crystal & space group & system & functional & remark & result & measured \\
\hline
niobium fluoride (NbF4) & I4/mmm, tetragonal & +2% uniaxial strain along [100] & r²SCAN+rVV10 & - & c lattice constant 7.792 Å; mass per unit volume 4.272 g/cm³; average nearest-neighbor distance ⟨dNN⟩ 1.945 Å; minimum distance from F to its nearest neighbors 1.873 Å; longest center-to-vertex distance in the F coordination polyhedron 2.075 Å; mean transverse normal strain -0.102 % & unstrained NbF4 (I4/mmm): a = 4.081, c = 8.162 Å (powder X-ray diffraction), density = 4.01 g/cm³ (powder, directly observed density) \\
In4S4SeTe & Imm2, orthorhombic & +1.5% shear strain between [010] and [001] & TPSSh & - & theoretical minimum direct band gap 2.383 eV & - \\
aluminum gallium nitride (AlGaN2) & Cmmm, orthorhombic & - & r²SCAN & - & theoretical Eg 3.39 eV & - \\
magnesium lead sulfide (MgPb2S3) & Immm, orthorhombic & - & HSE & - & a-axis lattice constant 3.965 Å; lattice constant b 5.815 Å; c lattice constant 12.30 Å; mass per unit volume 6.265 g/cm³; average nearest-neighbor distance ⟨dNN⟩ 2.744 Å & - \\
tetragonal perovskite BaO3Pb & - & -2% biaxial strain in the (100) plane & GGA-PBEsol & without LO-TO splitting & highest-frequency Γ mode without LO–TO splitting 634 cm^-1 & - \\
AuPd & Pmma & on the lattice of AuAg & r²SCAN & - & room-temperature resistivity 7.8 μΩ-cm & unstrained AuPd (alloy, Fm-3m): resistivity = 23.53 μΩ cm (293 K, recommended value from a critical evaluation of measurements) \\
scandium silver oxide (ScAgO) & P4/nmm, tetragonal & - & MACE-MPA-0 (machine-learned potential) & - & elastic modulus C44 14.98 GPa; polycrystalline Poisson's ratio ν (Hill average) 0.282; longitudinal wave speed cL in a polycrystal 3.933 km s⁻¹; vt (polycrystal) 2.166 km s⁻¹; Debye temperature from elastic constants 284.5 K & - \\
CuFMgTe & P4/nmm, tetragonal & - & r²SCAN & - & mass per unit volume 5.834 g/cm³; average nearest-neighbor distance ⟨dNN⟩ 2.425 Å; a-axis lattice constant 3.824 Å; c lattice constant 9.127 Å; average Mg-site bond length (4 nearest neighbors) 2.203 Å & - \\
TaNbMo2 intermetallic & P4/mmm, tetragonal & - & r²SCAN & - & average volume per atom 16.6 Å3/atom & - \\
ClIO2Tl2 & Pmm2, orthorhombic & +3.6% biaxial strain in the (001) plane & r²SCAN+D3(BJ) & - & a-axis lattice constant 3.977 Å; lattice constant b 4.312 Å; c lattice constant 8.519 Å; mass per unit volume 6.855 g/cm³; average nearest-neighbor distance ⟨dNN⟩ 2.443 Å; minimum distance from O to its nearest neighbors 2.253 Å & - \\
zirconium niobium nitride (ZrNbN2) & P4/mmm, tetragonal & +1.12% shear strain between [110] and [001] & r²SCAN & without LO-TO splitting & highest-frequency Γ mode without LO–TO splitting 516 cm^-1 & - \\
indium aluminum oxide (InAlO3) & P21/m, monoclinic & - & HSE & without LO-TO splitting & highest-frequency Γ mode without LO–TO splitting 802 cm^-1 & - \\
Br5ClLi2Re & P1, triclinic & - & r²SCAN+rVV10 & not the ground state & total magnetic moment per atom 0.33 μ_B/atom & - \\
rubidium beryllium chloride (RbBeCl3) & Cmc21, orthorhombic & +2.4% uniaxial strain along [001] & HISS & - & theoretical Eg 7.37 eV & - \\
C3Si2Ta & P3m1, trigonal & - & AM05 & - & near-Fermi-level density of states (DOS, window half-width ≈ 0.2 eV) 0.395 states/eV per atom & - \\
CaNi3ZnAl & P2/m & - & r²SCAN+rVV10 & - & formation enthalpy -0.32 eV atom⁻¹ & - \\